Calculated properties

| Formula | Space group | System | experiment | Functional | Remark | Result |
|---|---|---|---|---|---|---|
| CmB6 | Pm-3m, #221 | - | - | r2SCAN | - | ΔEf -0.5 eV per atom |
| GaSbO4 | P21/c | - | - | r2SCAN | - | calculated energy band gap 2.0 eV |
| Pt2Au3GeTe12 | P2/m, #10 | - | - | r²SCAN+rVV10 | - | bulk modulus B0 36 GPa |
| Cu2GeS3 | Imm2, #44 | H in an interstitial position (H_i) | - | r²SCAN, against HSE06's band edges | - | E_f(H_i⁺, EF = E_VBM) 1.22 eV |
| Y2PdSn6(150) slab | Cmmm, #65 | - | - | r2SCAN | - | workfunction 3.8 eV |
| Y3NiAl3TiO12 | Ia-3, #206 | - | - | HSE06 | - | calculated energy band gap 4.1 eV |
| ordered In0.8Ga0.2As | I-4, #82 | - | In0.8Ga0.2As (alloy, zinc blende, F-43m): band gap = 0.51 eV (film, 300 K, photoluminescence) | HSE06 | - | calculated energy band gap 0.6 eV |
| Sr24RhSi7O8 | Pm, #6 | - | - | r²SCAN+rVV10 | the magnetic order is undecided | maximum on-site magnetic moment 0.10 Bohr magnetons; Js 0.01 T; unsigned degree of spin polarisation at EF 100 % |
| HoAgTi2O6 | Pm, #6 | - | - | HSE06 | 4f levels left out | calculated energy band gap 2.9 eV |
| Ca3Mg2WSi2O12 | I41/acd | - | - | r2SCAN | - | net spin moment 0.0 μ_B/atom |
| Nb3Co3CuInSn2(031) slab | Imm2, #44 | treated as non-magnetic | - | r2SCAN | may be polar | surface energy σ 2.0 J m-2 |
| Mn3MoN4 | I-42m, #121 | elements: metals | - | r2SCAN | - | lowest antisite pair formation energy 2.24 eV |
| Sb4Te3 | R-3m | - | - | r²SCAN+D4 | - | modulus of rigidity (G) 21 GPa; Young modulus 51 GPa |
| KCu3O4 | Cmmm, #65 | - | - | r²SCAN+U+rVV10 | - | cell volume per atom 14 Å3/atom |
| GdHO | F-43m, #216 | - | - | PBEsol ΔSCF, scaled to measurement | - | estimated energy of the first Ce³⁺ 4f–5d absorption band 2.57 eV |
| Bi4O5F2 | P21 | (10-1) surface | - | r2SCAN | - | IP 5.5 eV |